Computed values

compound, symmetry, system, functional, remark, result, observed
La4Pd3Cu, "Pmm2, No. 25", -, DFT (r2SCAN), -, volume per atom 26 Å3/atom, -
BaPdAuBi2, "P21/m, No. 11", -, r²SCAN+rVV10, -, crystal density 10.40 g/cm3; signed distance to the hull of all other phases (positive above) 39 meV/atom; cohesive energy 3.72 eV atom⁻¹; DOS at the Fermi level 0.41 per eV per atom, -
FePd2Cu, "P4/mmm, No. 123", -, DFT (r2SCAN), -, calculated electronic band gap 0.0 eV, -
PbY5Te4, I4/m, -, DFT (r2SCAN), -, crystal density 6.48 g/cm3; signed distance to the hull of all other phases (positive above) 8 meV/atom; cohesive energy 4.67 eV atom⁻¹; DOS at the Fermi level 0.44 per eV per atom, -
Ta2WB2, P4/mbm, (201) surface, DFT (r2SCAN), -, surface energy σ 3.4 J m-2, -
full-Heusler Ni2ZrIn, -, -, DFT (r2SCAN), -, crystal density 8.72 g/cm3; signed distance to the hull of all other phases (positive above) 1 meV/atom; cohesive energy 4.79 eV atom⁻¹; DOS at the Fermi level 0.80 per eV per atom, -
Sr2ZnS3, "Pnma, No. 62", bismuth replacing sulfur, "r²SCAN, against HSE06's band edges", -, "donor transition level below the conduction band minimum 2.31 eV; acceptor ionization energy ΔEA from the valence band edge 1.98 eV; ionization energy of the deepest defect level, measured from the nearer band edge 1.39 eV", -
ZnCoFe4O8, "R3m, No. 160", -, r²SCAN+U, -, site magnetic moment (max.) 3.97 Bohr magnetons; saturation magnetic polarisation Js 1.01 T; energy gain of the FM state over the most stable alternative spin configuration -124 meV per magnetic atom, "Co0.5Zn0.5Fe2O4 (alloy, Fd-3m): saturation moment per atom = 0.8286 μB (nanostructure, 4 K, VSM to 10 T)"
Hf2CoCuSn2, "I-42d, No. 122", "(213) slab, spin polarization neglected", DFT (r2SCAN), may be polar, surface energy σ 2.0 J m-2, -
orthorhombic MnCoSi, Pnma, -, DFT (r2SCAN), -, volume per atom 12 Å3/atom, volume = 12.34 Å³/atom (diffraction)
Ru16GaSi15, "Fm-3m, No. 225", -, DFT (r2SCAN), -, bulk elastic modulus 277 GPa, -
Ba3Sn2P4, "P21/c, No. 14", -, r²SCAN+rVV10, -, volume per atom 31 Å3/atom, volume = 30.63 Å³/atom (diffraction)
La2Rh3Ga, "R-3m, No. 166", (0001) slab, the study of adsorption in HSE06 (starting from r²SCAN's structures), -, energy of adsorption of CO from the Heyd–Scuseria–Ernzerhof (HSE06) functional -2.64 eV, -
Y2HfN3, "P-3m1, No. 164", -, DFT (r2SCAN), -, shear modulus G 151 GPa; E 363 GPa, -
zeta-Nb2O5, -, -, hybrid DFT (HSE06), -, calculated minimum direct energy gap 4.27 eV; calculated E_gap with SO coupling 4.11 eV; crystal density 5.24 g/cm3; signed distance to the hull of all other phases (positive above) 20 meV/atom, "density = 5.29 g/cm³ (B, X-ray); Nb2O5 (orthorhombic, Pbam): band gap = 3.5 eV; Nb2O5 (phase not stated): band gap = 3.49 eV"
ThZrBi, "I4/mmm, No. 139", -, r²SCAN+rVV10, -, calculated electronic band gap 0.0 eV, -
AgBi5S8, "F-43m, No. 216", -, r²SCAN+rVV10, -, net magnetic moment μ 0.0 μB per atom, -
ScMn2Al5, "I4/mmm, No. 139", -, DFT (PBEsol), -, enthalpy of formation -0.3 eV atom⁻¹, -
AgMg2InS4, "Pmn21, No. 31", -, DFT (r2SCAN), -, volume per atom 24 Å3/atom, -
ScAsS, "Pnma, No. 62", (211) slab, r²SCAN+rVV10, -, surface energy σ 0.8 J m-2, -
WAl, "Fd-3m, No. 227", (210) slab, DFT (r2SCAN), -, work function 4.2 eV, -
Zr5O2, "C2/c, No. 15", (22-1) slab, the study of adsorption in HSE06 (starting from r²SCAN's structures), -, H adsorption energy (HSE06) -1.47 eV, -
tetragonal SrHfO3, I4/mcm, -, "r²SCAN+U, at the ground state's structure", -, Ce(III) 5d level depth below EC (est.) 0.38 eV, -
Pb4Hf3TiO12, "Pm, No. 6", -, DFT (r2SCAN), -, bulk elastic modulus 136 GPa, -
ScHf, P-6m2, (11-22) surface, DFT (r2SCAN), -, surface energy σ 1.7 J m-2, -
Mn5Ga2Ge, "I4/mmm, No. 139", -, DFT (r2SCAN), -, net magnetic moment μ 0.0 μB per atom, -
YAlGeO5, "Pbam, No. 55", (201) slab, DFT (r2SCAN), -, IP 7.0 eV, -
Ca4Al6O13, "I-43m, No. 217", (110) slab, "DD-RSH-CAM, as a correction to r²SCAN", a learned potential puts a cut that couldn't be used 0.45 J/m² lower, depth of the valence band maximum below the vacuum level from DD-RSH-CAM 9.22 eV; depth of the DD-RSH-CAM conduction band minimum below the vacuum level 1.23 eV, -
Ti7Te, "Fm-3m, No. 225", -, DFT (PBEsol), -, shear modulus G 40 GPa; E 109 GPa, -
GeNb2O6, "C2/c, No. 15", sodium replacing germanium, "r²SCAN, against HSE06's band edges", -, "donor transition level below the conduction band minimum 1.94 eV; acceptor ionization energy ΔEA from the valence band edge 0.79 eV; ionization energy of the deepest defect level, measured from the nearer band edge 0.79 eV; defect emission peak energy 1.18 eV; classical capture barrier height in the configuration coordinate diagram 0.41 eV", -
Sr3Ta2O8, C2/c, -, "an estimate of Ce³⁺'s light (r²SCAN+U ΔSCF and a learned potential's force constants, scaled to measurement)", -, predicted energy of the 5d–4f luminescence of Ce³⁺ 2.64 eV, -
Ir2Cu, "P-3m1, No. 164", (0001) slab, DFT (r2SCAN), -, r²SCAN ΔE_ads(H) -0.61 eV; r²SCAN ΔE_ads(S) -2.30 eV; r²SCAN adsorption energy difference ΔE_H* − ΔE_S* 1.69 eV, -